| Crystal | Symmetry | System | Functional | Remark | Result | observed |
|---|---|---|---|---|---|---|
| YScInN3 | P3m1 | -3% biaxial strain in the (0001) plane, other dimensions held | DFT-HSE06 | - | calculated band gap 1.98 eV | - |
| Mg2SrS3 | P-3m1 | - | B1WC | - | calculated smallest direct gap 3.894 eV | - |
| Mo$_{3}$N$_{2}$ | No. 167 | - | PET-OMat-S (machine-learned potential) | - | elastic constant C44 139.7 GPa; Poisson's ratio (Hill average) 0.315; longitudinal speed of sound in a polycrystal 7.215 km/s; transverse speed of sound in a polycrystal 3.752 km/s; elastic Debye temperature 555.0 K | - |
| LaSF | No. 166 | - | DFT-HSE06 | - | calculated band gap 3.67 eV | LaSF (P4/nmm): band gap 2.71 eV (powder, diffuse reflectance) |
| CsScSe$_{2}$ | No. 164 | - | TASK | - | mean electron mass 0.75 m_e | - |
| Al$_{5}$N$_{2}$P$_{2}$As | No. 160 | uniaxially strained by -2% along [1$\bar{1}$00] | HLE17 | - | density of states within about 0.2 eV of the Fermi level 0.023 states/eV per atom | - |
| Zn$_{3}$Y | No. 221 | - | DFT-HSE06 | without LO-TO splitting | top optical phonon 184 cm-1 | - |
| InGaNBi | No. 6 | - | PET-OMat-S (machine-learned potential) | without LO-TO splitting | top optical phonon 555 cm-1 | - |
| MgTlSbCl$_{6}$ | No. 149 | - | DFT-PBEsol | doubtful: two programs disagree under PBEsol | birefringence (extraordinary less ordinary index) -0.064 | - |
| Ba$_{2}$CdC$_{3}$N$_{6}$ | No. 12 | - | PET-MAD-S 1.6 (machine-learned potential) | - | volume 17.3 Å³/atom | - |
| Ga4AlNSb4 | R3m | - | DFT-PBEsol | - | energy of formation 0.09 eV/atom | - |
| SnSb2Te4 | R-3m | - | DFT (LDA) | without LO-TO splitting | top optical phonon 166 cm-1 | highest zone-centre phonon 160.9 cm⁻¹ (Raman scattering) |